Computed values

LAK predicts that SrFe2As2 (strontium iron arsenide) [I4/mmm] (remark: doubtful) has a volume of 18.5 Å3/atom. When SrFe2As2 (I4/mmm) is measured, the volume is 19.04 Å³/atom (diffraction).
DFT (LDA) gives HfZrCl4F4 [P2] a volume of 18.7 Å3/atom.
r2SCAN+rVV10 gives HfZrTi2Si4 (hafnium zirconium titanium silicide) [Pmmm] a N(E) within ~0.2 eV of EF of 0.511 states/eV per atom.
DFT-PBE gives Li5PS4Cl2 [Amm2] a direction-averaged hole mass mh (harmonic mean) of 1.471 m0.
DFT-PBE gives GeSi5 [P3m1] (+1% biaxial strain in the (0001) plane) a direction-averaged hole mass mh (harmonic mean) of 0.211 m0, an E(ε) − E(0) of 2.686 meV/atom and a mean in-plane stress (negative in compression) of 2.031 GPa.
DFT-PBE gives Co2PtNi2 [R-3m] (+0.8% biaxial strain in the (0001) plane) a N(E) within ~0.2 eV of EF of 1.225 states/eV per atom, a spin polarization ratio near the Fermi energy of -73.62 % and a maximum site-projected spin moment of 1.835 Bohr magnetons.
HSE06@PBE predicts that ordered Cd0.25Zn0.75Se [P3m1] has a calculated electronic band gap of 1.62 eV. When Cd0.25Zn0.75Se (alloy, F-43m) is measured, the band gap is 2.46 eV (film, 15 K, photoluminescence).
PET-OMat-S (machine-learned potential) predicts that AlAs (aluminum arsenide) has a shear modulus (VRH average) of 39.91 GPa, a Young's modulus (Voigt–Reuss–Hill average) of 99.87 GPa, an elastic tensor component C11 of 103.6 GPa, an elastic tensor component C12 of 48.52 GPa and an elastic tensor component C44 of 51.21 GPa. Experiment gives AlAs (F-43m) a shear modulus of 44 GPa, a Young's modulus of 116 GPa, a C11 of 119.3 GPa (zinc blende, 300 K), a C12 of 57.5 GPa (zincblende) and a C44 of 59.5 GPa (zinc blende, 300 K).
EAM (force field) predicts that Fe2Mo intermetallic [P63/mmc] (+1% biaxial strain in the (10-10) plane) has an E(ε) − E(0) of 2.875 meV/atom and a mean in-plane stress (negative in compression) of 3.477 GPa.
PET-OMat-S (machine-learned potential) predicts that IrNi7Si8 [Cm] (+3% biaxial strain in the (001) plane, other dimensions held) has an E(ε) − E(0) of 25.81 meV/atom and a mean in-plane stress (negative in compression) of 10.19 GPa.
DFT-PBE gives PtNi3Ge2Si2 [Pm] (+0.75% biaxial strain in the (001) plane) a calculated electronic band gap of 0.00 eV.
DFT (LDA) gives delta-MoN [P63mc] (+0.75% biaxial strain in the (0001) plane) an εzz (z normal to the (0001) plane) of -0.459 %.
PBE+U gives Cs2V5O13 (cesium vanadium oxide) [I4mm] an E_form of -2.42 eV per atom.
PBE+D3(BJ) predicts that ordered W0.75Mo0.25Se2 [Pmm2] (+0.75% biaxial strain in the (010) plane) has a volume of 20.0 Å3/atom.
mBJ predicts that RuSbAs [Pmn21] (+1% biaxial strain in the (010) plane) has a calculated direct band gap of 0.508 eV.
MACE-MPA-0 (machine-learned potential) gives MgSnN2 (magnesium tin nitride) [P3m1] (on the lattice of MgGeN2) an elastic tensor component C44 of 34.93 GPa, a Poisson's ratio (Hill) of 0.414, a vL (polycrystal) of 7.335 km/s, a polycrystalline shear wave velocity of 2.808 km/s and a θD from elastic constants of 408.5 K.
BLYP predicts that Pb2ZrTiO6 (lead zirconium titanium oxide) [P4/mmm] has a volume of 14.0 Å3/atom.
PET-OMat-S (machine-learned potential) predicts that Hg2SeTe [P3m1] has a lowest optical phonon frequency at Γ (imaginary shown as negative) of 21.02 1/cm.
DFT-PBE gives spinel CoFe2O4 [Fd-3m] a volume of 10.3 Å3/atom.
DFT-PBEsol predicts that ordered Ga0.5Al0.5N [R-3m] (-1% biaxial strain in the (0001) plane) has a static k value of 27.4.
PET-OMAD-S (machine-learned potential) predicts that CsKPdBr4 (cesium potassium palladium bromide) [Pmmm] has a lowest optical phonon frequency at Γ (imaginary shown as negative) of 50.33 1/cm.
SevenNet-0 (machine-learned potential) predicts that ZnCd2WN4 (zinc cadmium tungsten nitride) [Pc] (-1.5% biaxial strain in the (001) plane) has a volume of 14.6 Å3/atom.
DFT-PBEsol gives In2GaSb2As [Imm2] a calculated electronic band gap of 0.00 eV.
DFT-PBEsol gives Ti2AgCu intermetallic [P4mm] (+1.5% biaxial strain in the (001) plane, other dimensions held) a N(EF) of 0.636 states/eV per atom and an average vF of 3.599 10⁵ m/s.
DFT-PBEsol predicts that rock-salt NbC [Fm-3m] (on the lattice of NbN) (remark: without LO-TO splitting) has an ω_max(Γ) of 594 1/cm. As measured, unstrained NbC (Fm-3m) has a zone-centre TO phonon of 17 THz (zone-centre optical mode, TO and LO not distinguished).
DFT (LDA) predicts that a sheet of ordered Sn0.5Ge0.5S (on the lattice of SnGeSe2) has an electron affinity of 4.05 eV.
HSE06@PBE predicts that tetragonal Ru2Si3 [P-4c2] (-1.5% uniaxial strain along [001]) has a calculated direct band gap of 0.777 eV. As measured, unstrained Ru2Si3 (tetragonal (high-temperature), P-4c2) has a band gap of 0.44 eV (high-temperature phase, from resistivity, resistivity vs temperature).
DFT-PBEsol gives ZrRuB (zirconium ruthenium boride) [P-62m] a volume of 13.0 Å3/atom.
WC gives PbSnSTe [Pmm2] (+1% biaxial strain in the (001) plane, other dimensions held) a calculated electronic band gap of 0.00 eV.
PET-MAD-S 1.6 (machine-learned potential) gives β-CoGa (remark: without LO-TO splitting) an ω_max(Γ) of 244 1/cm.
PET-OMat-S+D3(BJ) (machine-learned potential) predicts that gamma-InSe [R3m] (+0.8% uniaxial strain along [11-20]) has an E(ε) − E(0) of 0.305 meV/atom and a σ (uniaxial, tension positive) of 0.414 GPa.
GFN1-xTB (tight binding) gives ordered In0.5Ga0.5N [R-3m] a lowest optical phonon frequency at Γ (imaginary shown as negative) of 104.1 1/cm.